Calculated properties

| Formula | Symmetry | expt. | Functional | Average volume per atom [Å³ per atom] |
|---|---|---|---|---|
| tetragonal BeIr3Ru2 | P4/mmm, tetragonal | - | r2SCAN | 12.8 |
| Tm5H4F11 | P-3m1 | - | r2SCAN | 13.3 |
| skutterudite IrAs3 | - | volume 18.97 Å³/atom (diffraction) | r2SCAN | 19.3 |
| Mg2NiCu3 | R-3m | - | r2SCAN | 13.7 |